Computed values

When SiC (6-layer polytype, P63mc) at ambient pressure is measured, the volume is 10.36 Å³/atom (diffraction).
Task: estimate the PET-OMat-S (machine-learned potential) result for 6H-SiC (P63mc) (at 12 GPa, started as P63mc (form 2)).
Answer: atomic volume 10.0 A^3/atom

Task: estimate the GGA-PBE result for TiSi (P63/mmc).
Answer: atomic volume 20.7 A^3/atom

Q: What does SevenNet-l3i5+D3(BJ) (machine-learned potential) give for Ba2SnTiO6 (Fm-3m)?
A: The atomic volume is 13.6 A^3/atom.

Q: What does PET-MAD-S 1.6 (machine-learned potential) give for IrCuAl3 (P3m1) ((10-10) in-plane biaxial strain of -3.6%)?
A: The atomic volume is 14.5 A^3/atom.

Task: estimate the PET-OMat-S (machine-learned potential) result for Sr4MoFe3O12 (P4/mmm) (-3% uniaxial strain along [100]).
Answer: atomic volume 12.3 A^3/atom

Task: estimate the PBE+D3(BJ) result for In4GaBi5 (R3m) ((0001) in-plane biaxial strain of +0.75%).
Answer: atomic volume 38.1 A^3/atom

Q: What does GGA-PBEsol give for TaNbO5 (Pmn21) ((001) in-plane biaxial strain of +3%)?
A: The atomic volume is 14.3 A^3/atom.

Q: What does GGA-PBEsol give for CsInS3 (P21/c)?
A: The atomic volume is 32.7 A^3/atom.

Q: What does PET-OMAD-S (machine-learned potential) give for TaSi3C4 (P3m1)?
A: The atomic volume is 11.3 A^3/atom.

Task: estimate the GGA-PBE result for HfTaSi8C10 (Cm).
Answer: atomic volume 11.3 A^3/atom

Task: estimate the GGA-PBEsol result for CdIn4As4S (R3m).
Answer: atomic volume 27.6 A^3/atom

Q: What does GGA-PBEsol give for NaBiV4O12 (P-1) (under 5 GPa)?
A: The atomic volume is 11.6 A^3/atom.